When Ag2HgGeTe4 (I-4, tetragonal) is calculated with HSE, the calculated least direct gap is 0.54 eV.
We ran HSE on YPtSb (F-43m) and found that its calculated least direct gap is 0.89 eV. As measured, it has a band gap of 0.16 eV (high-temperature resistivity).
We ran r²SCAN on Na4WO5 (P-1) and found that its calculated least direct gap is 3.94 eV.
We ran HSE on pyrochlore Sc2Si2O7 (Fd-3m) and found that its calculated least direct gap is 5.78 eV.
When Sr6ScGa(BO3)6 (R-3, rhombohedral) is calculated with HSE, the calculated least direct gap is 6.83 eV and the calculated band gap with spin-orbit coupling is 6.73 eV.
We ran HSE on ZnHfN2 (Pna21) and found that its calculated least direct gap is 4.30 eV.
We ran HSE on Ag2CdGeS4 (Pna21) and found that its calculated least direct gap is 2.04 eV and its calculated band gap with spin-orbit coupling is 2.02 eV. In experiments on it, the band gap is 2.32 eV (UV/vis/NIR diffuse reflectance).
We ran HSE on Zn2SnSiN4 (Pmn21, orthorhombic) and found that its calculated least direct gap is 2.56 eV.
We ran r2SCAN+U on perovskite gadolinium manganite and found that its calculated least direct gap is 0.47 eV.
When the strontium yttrium silver selenide SrYAgSe3 (Cmcm, orthorhombic) is calculated with HSE, the calculated least direct gap is 2.42 eV and the calculated band gap with spin-orbit coupling is 2.10 eV.
We ran HSE on Ag2CdSnSe2S2 (C2, monoclinic) and found that its calculated least direct gap is 1.02 eV and its calculated band gap with spin-orbit coupling is 0.98 eV.
We ran HSE on ordered MgSe0.8S0.2 (Cmc21, orthorhombic) and found that its calculated least direct gap is 3.69 eV, its density is 3.05 g/cm³ and its energy above competing phases is 6 meV/atom.